| crystal | space group | method | ΔH_f [eV atom⁻¹] | lab value |
|---|---|---|---|---|
| monoclinic AuAgO2 | P21/c | r²SCAN | -0.22 | - |
| rhombohedral Pt3Se4 | R-3m | r²SCAN | -0.39 | - |
| tetragonal AgIrHf4 | P4/mmm | r²SCAN | -0.42 | - |
| tetragonal ThOTe | P4/nmm | HSEsol | -2.87 | - |
| sodalite-type Al6Ca4O12Te | - | r²SCAN | -3.21 | - |
| cubic Rh3Mn | Pm-3m | r²SCAN | -0.22 | - |
| Ag2GeTeS2 | Imm2 | r2SCAN+rVV10 | -0.20 | - |
| orthorhombic Ca2Si | - | r2SCAN+rVV10 | -0.56 | formation enthalpy = -168 kJ/mol (powder, 298 K, Knudsen effusion mass spectrometry and microbalance) |
| monoclinic In2Pd2Ba | P21/m | r2SCAN+rVV10 | -0.67 | - |
| orthorhombic GaSr2 | Pnma | GGA-PBEsol | -0.26 | - |
| rhombohedral ThY8N6 | R-3 | r²SCAN | -1.49 | - |
| tetragonal NdNaO2 | I41/amd | r²SCAN | -2.89 | - |
| Pt7SnGe2 | I4/mmm | r²SCAN | -0.41 | - |
| tetragonal AuMg2 | I4/mcm | r²SCAN | -0.45 | - |
| tetragonal Al4Fe5 | I4/mmm | r²SCAN | -0.17 | - |
| Y6Al2N | Fm-3m | r²SCAN | -0.62 | - |
| 3R-GaCuO2 | - | HSE | -1.43 | - |
| TiNb4In | C2/m | r²SCAN | -0.01 | - |
| trigonal NiBi2O6 | P312 | r2SCAN+U | -0.98 | - |
| hexagonal MoHfC2 | P63/mmc | r²SCAN | -0.64 | - |
| Sc4Bi3Se | R-3m | r²SCAN | -1.06 | - |
| triclinic SnTi8Si7 | P-1 | r²SCAN | -0.68 | - |
| Pb2ZrTiO6 | P4mm | r2SCANh | -2.63 | - |
| orthorhombic InCaCsO3 | Cmcm | r²SCAN | -2.05 | - |